DFT (PBEsol) gives Ga3In3N4As2 (P3m1, trigonal) a softest optical mode frequency at q = 0 (negative if unstable) of 22.60 cm^-1. PET-OMat-S (machine-learned potential) predicts that cubic SrF2 (initial structure: fluorite) has a V/N of 17 Å³ per atom. Measurements on it find a volume of 15.54 Å³/atom (diffraction). r2SCAN meta-GGA gives V3Mo3Au2 (R32) (remark: without LO-TO splitting) a highest Γ-point phonon frequency of 235 cm^-1. HSE06 hybrid DFT predicts that GaZr3 (Pm-3m, cubic) has a V/N of 20 Å³ per atom. evGW0@r2SCAN predicts that Mg3HgTe4 (Pm) has a calculated bandgap of 2.2 eV. PBEsol+DMFT gives TiHfSi (P4/nmm, tetragonal) a calculated bandgap of 0.0 eV. DSH gives SrO2 (P4_2/mnm, tetragonal) a calculated bandgap of 7.3 eV. DFT (PBEsol) predicts that MgGaAlSeSTe2 (P1) (+0.5% biaxial strain in the (010) plane) has a strain energy of 0.267 meV per atom and an avg. in-plane stress (+ = tension) of 0.309 GPa. evGW0@r2SCAN predicts that Ga2Se3 (I4_1md, tetragonal) (-1.2% isotropic strain within the (001) plane) has a calculated lowest direct bandgap of 3.339 eV. In the lab, unstrained Ga2Se3 (α, sphalerite, F-43m) shows a smallest direct gap of 2.1 eV. PET-OMat-S (machine-learned potential) predicts that CoRuY4 (I422, tetragonal) (keeping the Sc4RuCo lattice) (remark: without LO-TO splitting) has a highest Γ-point phonon frequency of 235 cm^-1. r2SCAN meta-GGA predicts that D022 TiAl3 (I4/mmm) has an E_form of -0.4 eV per atom. Measurements on it find a formation enthalpy of -142.26 kJ/mol (298 K). DFT (PBEsol) predicts that Ag3LaSi (I4mm, tetragonal) has a DOS within ~0.2 eV of E_F of 0.627 states/eV per atom, an isotropic shear modulus μ (Hill approximation) of 20.92 GPa, a VRH-averaged elastic modulus E of 58.36 GPa, a directionally averaged bare plasma frequency of 4.383 eV, an intraband plasma frequency ω_p (E ∥ ab) of 3.998 eV and an intraband plasma frequency ω_p (E ∥ c) of 5.065 eV. PET-OMat-S (machine-learned potential) predicts that SnTi2HfC4 (P3m1, trigonal) has a V/N of 15 Å³ per atom. vdW-DF-cx gives In2GeO (I-42d, tetragonal) an E_form of -0.5 eV per atom. r2SCAN meta-GGA gives InSc2YN4 (I4/mmm, tetragonal) (remark: without LO-TO splitting) a highest Γ-point phonon frequency of 541 cm^-1. DFT (PBEsol) predicts that YAu5 (F-43m) (remark: without LO-TO splitting) has a highest Γ-point phonon frequency of 238 cm^-1. DFT (PBEsol) gives Zr3Au (P4/mmm) an elastic Debye temperature θ_D of 270.8 K. rVV10 predicts that PbSe (I4/mmm) (at 2 GPa) has a V/N of 30 Å³ per atom. In experiments on PbSe (Fm-3m) at ambient pressure, the volume is 28.45 Å³/atom (120 K, diffraction). HSE06 hybrid DFT predicts that CsCl-type CsBr has a calculated lowest direct bandgap of 5.448 eV. As measured, CsBr (Pm-3m) has a band gap of 7.3 eV. AM05 predicts that AgSr2 (Pnnm, orthorhombic) (at 2 gigapascals) has a softest optical mode frequency at q = 0 (negative if unstable) of 27.37 cm^-1. SevenNet-l3i5 (machine-learned potential) predicts that Ti2FeIr2PdAl2 (P-4m2) (+1% biaxial strain in the (001) plane) has a strain energy of 0.787 meV per atom and an avg. in-plane stress (+ = tension) of 0.965 GPa. DFT (PBEsol) predicts that Mo2O3 (R-3c, rhombohedral) (+1.5% strain along [11-20], no Poisson relaxation) has a softest optical mode frequency at q = 0 (negative if unstable) of 238.4 cm^-1. DFT (PBEsol) predicts that GaCo2Fe (Fm-3m, cubic) (-1.5% axial strain in the [111] direction) (remark: without LO-TO splitting) has a highest Γ-point phonon frequency of 283 cm^-1. DFT (PBEsol) gives AlAgAuY (F-43m, cubic) (remark: without LO-TO splitting) a highest Γ-point phonon frequency of 201 cm^-1. HSE06 hybrid DFT predicts that Ti2RhC (P63/mmc) (remark: doubtful: it includes the strain energy of another functional's geometry) has an E_form of -0.9 eV per atom. PBEsol+DMFT gives TaW2MoP4 (Pmm2) a max. long-lived d moment (PM state) of 0.121 Bohr magnetons, a maximum short-time (τ = 0) d-shell moment of 1.733 Bohr magnetons and a QP mass enhancement of 1.032. PET-OMat-S (machine-learned potential) predicts that Ir2Si (I4/mmm) (on the lattice of Pt2Si) has a softest optical mode frequency at q = 0 (negative if unstable) of 92.97 cm^-1. r2SCAN meta-GGA predicts that Tl2At3 (I4_1/amd, tetragonal) has an E_form of -0.7 eV per atom. PET-OMAD-S (machine-learned potential) gives Zn2AuCaSi (I4mm, tetragonal) (-1.2% axial strain in the [100] direction) a strain energy of 0.631 meV per atom and a uniaxial stress (+ tensile, − compressive) of -0.955 GPa. DFT (PBEsol) gives Ga3NAs2 (Pmm2) (remark: without LO-TO splitting) a highest Γ-point phonon frequency of 568 cm^-1. revTPSS predicts that BaRuZnGe2 (I-4m2) has a DOS within ~0.2 eV of E_F of 0.595 states/eV per atom. HSE06 hybrid DFT predicts that Zn6CuMn (P4/mmm, tetragonal) (-1% isotropic strain within the (001) plane) (remark: doubtful) has a strain energy of 0.856 meV per atom.